Computed values

Ba2AuO2F (space group R-3m); r2SCAN; lowest zone-center optical phonon frequency (negative if imaginary) 50.87 cm-1
In5Al2As4Sb3 (space group R3m); PBEsol; atomic volume 29 Å³/atom
YVO4 (space group I41/amd); PBEsol; calculated energy gap 2.9 eV; vs experiment: band gap 3.8 eV
rhombohedral Ga₄BP₅ (space group R3m, #160); MS1; formation enthalpy -0.3 eV/atom
tetragonal MgCuAl (space group I4mm, #107); HSE06 (remark: doubtful: the k-mesh, or the interpolation on it, may be too coarse); DOS within ~0.2 eV of EF 0.262 states/eV per atom; ⟨vF⟩ 11.28 10⁵ m/s
tetragonal ordered Cd₀.₅Hg₀.₅Te (space group P-4m2, #115); SOGGA11-X; calculated min. direct gap 2.214 eV
tetragonal ordered GaMo₀.₅W₀.₅O₄F (space group P-4m2, #115), ε_[100] = +0.8%, uniaxial; HSE06; atomic volume 13 Å³/atom
rhombohedral SrThCl₆ (space group R-3, #148); r2SCAN; formation enthalpy -2.6 eV/atom
rhombohedral CdZn₂In₂O₆ (space group R3m, #160); r2SCAN+D3(BJ)-ATM; harmonic mean of the directional hole effective masses 1.360 m_e
orthorhombic Ti₃CoIr₂Al₆ (space group Cmmm, #65); r2SCAN; maximum distance from Ir to its first-shell neighbors 2.907 Å
10H-SiC (space group P3m1), +1% biaxial strain in the (10-10) plane; r2SCAN (remark: without LO-TO splitting); highest Γ-point phonon frequency 943 cm-1; vs experiment: unstrained SiC (3-layer polytype, F-43m): highest zone-centre phonon 795 cm⁻¹ (Raman)
orthorhombic Li₂PbGeSe₂S₂ (space group Fmm2, #42); AM05; formation enthalpy -0.7 eV/atom